Simulation summary

Crystal; Space group; Case; Method; Remark; Result; experimental value
delta-GaSe; P63mc; +2.4% uniaxial strain along [1-100], other dimensions held; PET-OMAD-S+D3(BJ) (machine-learned potential); -; "total energy per atom referenced to zero strain 3.852 meV atom⁻¹; σ (uniaxial, tension positive) 2.189 GPa"; -
Hf2Ni2GaBi; P-4m2; -; hybrid DFT (HSE06); -; computed bandgap 0.4 eV; -
monoclinic Sc4SbTeSeS; P2/m; -; DFT (LDA); -; electronic density of states near the Fermi level (within about 0.2 eV) 0.510 states/eV per atom; -
monoclinic AgCd2GaSe4; Pm; -; LAK; -; formation energy from the elements -0.6 eV atom⁻¹; -
HfTiCoIn; P4mm; -; PBEsol+SOC; -; magnetic moment per atom 0.1 μ_B/atom; -
Sr2ZrSnO6; Pmm2; -; SevenNet-l3i5 (machine-learned potential); without LO-TO splitting; highest-frequency Γ mode without LO–TO splitting 742 cm-1; -
MnPd; P4/mmm; +1% biaxial strain in the (001) plane; DFT-PBEsol; not the ground state; volume per atom 14 Å³/atom; unstrained MnPd (P4/mmm): volume 14.84 Å³/atom (diffraction)
monoclinic Rh2CuAl; P2/m; on the lattice of Ni2CuAl; DFT (LDA); -; electronic density of states near the Fermi level (within about 0.2 eV) 0.495 states/eV per atom; -